AlBCS (P3m1) by rVV10 → min. optical phonon freq. at Γ (imag. as negative) -64.53 1/cm
As2Te3 (C2/m), +1.6% uniaxial strain along [100] by PBE+D3(BJ) → cell volume per atom 27.8 Å3/atom; vs expt.: unstrained As2Te3 (C2/m): volume = 28.25 Å³/atom (diffraction)
Zn4SSeTe2 (P-42m) by r2SCAN → cell volume per atom 24.7 Å3/atom
MoSSe (P-6m2) by GW (G₀W₀@PBE) (remark: doubtful) → calculated band gap 1.06 eV; vs expt.: MoSSe (P3m1): band gap = 1.96 eV (film, 1 layer, 13 K, scanning tunnelling spectroscopy)
rock-salt cesium chloride by HSEsol → calculated band gap 5.99 eV; vs expt.: CsCl (Pm-3m): band gap = 8.3 eV
Ga3Lu (Pm-3m) by MS2 → electronic DOS in a window of about ±0.2 eV centered on the Fermi energy 0.399 states/eV per atom
TaNiGe2Si2 (C2), at 5 GPa by PBEsol → electronic DOS in a window of about ±0.2 eV centered on the Fermi energy 0.623 states/eV per atom
germanium selenide, nanosheet, -2% biaxial strain in its plane by HSEsol → E_vac − E_CBM 3.20 eV
TiSeTe, sheet by PET-OMat-S (machine-learned potential) (remark: without LO-TO splitting) → highest Γ-point phonon frequency 281 1/cm
NbTiO4 (I-4m2), -1.6% uniaxial strain along [110] by WC → cell volume per atom 12.2 Å3/atom
LiPSe2 (Cc) by PET-OMAD-S+D3(BJ) (machine-learned potential) → enthalpy of formation -0.54 eV per atom
NbY (Cm), -2% uniaxial strain along [100] by PBE → a-axis lattice constant 9.130 Å, b 6.086 Å, unit cell dimension c 6.021 Å, D_calc 6.155 g/cm³, mean NN distance 2.889 Å, shortest bond length from Nb to its first coordination sphere 2.585 Å
Ni4YB (P6/mmm), +1.2% biaxial strain in the (10-10) plane by PET-OMAD-S (machine-learned potential) → cell volume per atom 12.1 Å3/atom
SiIn (I-4m2) by PBE → D_calc 5.535 g/cm³, mean NN distance 2.792 Å, a-axis lattice constant 5.385 Å, unit cell dimension c 2.957 Å, mean distance between the indium site and the 6 closest atoms 2.847 Å
SnSSe, nanosheet by PBE → a-axis lattice constant 3.779 Å, mean NN distance 2.654 Å, thickness t measured between outermost atomic centres 3.072 Å
barium fluoride (Fm-3m), on the lattice of SrF2 by HSE06@PBE → calculated band gap 9.52 eV; vs expt.: unstrained BaF2 (cubic fluorite, Fm-3m): band gap = 11.0 eV
R8 silicon (R-3) by GFN1-xTB (tight binding) (remark: without LO-TO splitting) → highest Γ-point phonon frequency 411 1/cm; vs expt.: Si (diamond cubic, Fd-3m): highest zone-centre phonon = 520.4 cm⁻¹ (Raman spectroscopy)
ZrAg2SrSe4 (Cmm2) by r2SCAN (remark: doubtful: it relaxed to a cell whose proportions differ from the given one's by over 8%) → enthalpy of formation -1.18 eV per atom
lead metastannate (P4mm) by GLLB-SC → calculated band gap 2.99 eV; vs expt.: PbSnO3 (Fd-3m): band gap = 2.8 eV (powder, UV-vis diffuse reflectance)
rutile hafnium oxide by PET-OMAD-S (machine-learned potential) → min. optical phonon freq. at Γ (imag. as negative) 31.37 1/cm
BaH2 (P63/mmc) by PBEsol → D_calc 4.697 g/cm³, mean NN distance 2.673 Å, a-axis lattice constant 4.407 Å, unit cell dimension c 5.858 Å, shortest Ba nearest-neighbor distance 2.544 Å; vs expt.: BaH2 (C29, Pnma): density = 4.21 g/cm³
ordered MgS0.8Se0.2 (R3m) by PET-OMat-S (machine-learned potential) → C44 15.57 GPa
Ga3SbN4 (P-43m) by PBE → electronic DOS in a window of about ±0.2 eV centered on the Fermi energy 0.254 states/eV per atom
ordered Hf0.5Ti0.5Si2 (Amm2) by revPBE → electronic DOS in a window of about ±0.2 eV centered on the Fermi energy 0.243 states/eV per atom
B3P2Sb (P3m1) by PBE → enthalpy of formation -0.01 eV per atom
Zr2SnBaO6 (Pmm2), -1% biaxial strain in the (001) plane by PET-MAD-S 1.6 (machine-learned potential) → cell volume per atom 14.6 Å3/atom
cubic Li3Bi (Fm-3m) by LDA (remark: without LO-TO splitting) → highest Γ-point phonon frequency 329 1/cm
MoW2NbS8 (P3m1), at 4 GPa by GFN1-xTB (tight binding) → calculated band gap 0.00 eV
PdCo5 (P-3m1), -0.8% uniaxial strain along [1-100] by PBEsol → electronic DOS in a window of about ±0.4 eV centered on the Fermi energy 0.964 states/eV per atom, spin polarization near the Fermi level -50.81 %, largest local magnetic moment (spin contribution) 1.801 μ_B, total energy per atom referenced to zero strain 0.668 meV per atom, uniaxial stress (tension positive) -2.394 GPa
ordered Ta0.25Nb0.75S2 (P2/m) by PW91 → electronic DOS in a window of about ±0.4 eV centered on the Fermi energy 0.560 states/eV per atom
InGaO3 (R3c), +1.5% uniaxial strain along [0001] by PBE+D3 → calculated band gap 1.69 eV; vs expt.: unstrained InGaO3 (β-Ga2O3 type, C2/m): band gap = 3.3 eV (approximate)
Nb3Zr2C2N3 (Cm), +1.5% uniaxial strain along [100] by PET-OMAD-S (machine-learned potential) → cell volume per atom 11.4 Å3/atom